Experimentally, undoped AlAgTe2 (chalcopyrite, I-42d) has a band gap of 2.27 eV (direct).
Q: What does DFT-HSE06 give for Ir$_{\mathrm{Ag}}$ in tetragonal AlAgTe$_2$ (I$\bar{4}$2d, No. 122) (1 in 10)?
A: The computed largest E$_g$ near the Fermi energy is 1.154 eV and the computed occupied-unoccupied gap is 1.154 eV.

Q: What does DFT-r2SCAN give for triclinic MgS$_2$O$_7$ (P$\bar{1}$, No. 2)?
A: The computed largest E$_g$ near the Fermi energy is 6.622 eV and the computed occupied-unoccupied gap is 6.622 eV.

Q: What does HISS give for O$_{\mathrm{i}}$ (q = 0) in rhombohedral NiBaSe$_2$O$_8$ (R$\bar{3}$, No. 148) (36-atom cell)?
A: The computed largest E$_g$ near the Fermi energy is 5.494 eV, the computed occupied-unoccupied gap is 5.494 eV, the net spin magnetic moment per cell is 6 Bohr magnetons and the largest atomic spin magnetic moment is 1.801 Bohr magnetons.

Task: estimate the DFT-HSE06 result for monoclinic VZnF$_5$ (C2/c, No. 15).
Answer: computed largest E$_g$ near the Fermi energy 3.535 eV, computed occupied-unoccupied gap 3.535 eV and largest atomic spin magnetic moment 1.641 Bohr magnetons

Q: What does WC give for cubic Al$_4$InCuO$_8$ (F$\bar{4}$3m, No. 216)?
A: The computed largest E$_g$ near the Fermi energy is 1.088 eV and the computed occupied-unoccupied gap is 0.000 eV.

Q: What does DD-r2SCANH give for Sb$_{\mathrm{As}}$ in trigonal PtBaAs$_2$O$_8$ (P$\bar{3}$, No. 147) (1 in 6)?
A: The computed largest E$_g$ near the Fermi energy is 4.846 eV and the computed occupied-unoccupied gap is 4.846 eV.

In the lab, LiBr (Fm-3m) shows an optical gap of 7.2 eV (lowest absorption peak).
Q: What does BEEF-vdW give for tetragonal LiBr (P4$_2$/mnm, No. 136)?
A: The computed largest E$_g$ near the Fermi energy is 5.201 eV and the computed occupied-unoccupied gap is 5.201 eV.

Measurements on Bi4Si3O12 (I-43d) find an optical gap of 4.35 eV (single crystal, transmission cut-off wavelength).
Task: estimate the DD-PBE0 result for Bi4Si3O12 (I-43d).
Answer: computed largest E$_g$ near the Fermi energy 6.106 eV and computed occupied-unoccupied gap 6.106 eV